We ran r²SCAN on Al6SnAu (space group P4/mmm) (1 + 1 superlattice) and found that its formation enthalpy is 0.07 eV atom⁻¹.

When In2GaAsPSb (space group Pc) ((2+2) SL) is calculated with PET-OMat-S (machine-learned potential), the volume per atom is 28.7 Å^3/atom.

We ran GGA-PBE on CsKSn2I6 (space group P4/mmm) ((2+2) SL) and found that its volume per atom is 49.7 Å^3/atom.

We ran LDA on a 2D form of molybdenum diselenide (bilayer, one layer rotated by 180°, Se at the hollow site) and found that its ionization potential (IP) is 5.38 eV.

We ran GGA-PBEsol on V3Mn3SnPb (space group P3m1) ((2+2) SL) and found that its magnetic moment is 0.35 μ_B/atom.

When Pt (space group Fm-3m) is calculated with GGA-PBEsol, the N(E) within ~0.4 eV of E_F is 1.492 states/eV per atom, the orientationally averaged unscreened plasma frequency is 8.896 eV and the (ρλ)_avg over directions is 3.453 10⁻¹⁶ Ω m². In the lab, it shows a plasma energy of 5.15 eV (Drude fit by eye to infrared optical constants).

We ran GGA-PBEsol on GaAlNAs (space group P3m1) and found that its N(E) within ~0.4 eV of E_F is 0.147 states/eV per atom.

We ran r²SCAN on NbMoSe2S2 (space group P3m1) ((2+2) SL) (remark: doubtful) and found that its N(E) within ~0.4 eV of E_F is 0.368 states/eV per atom.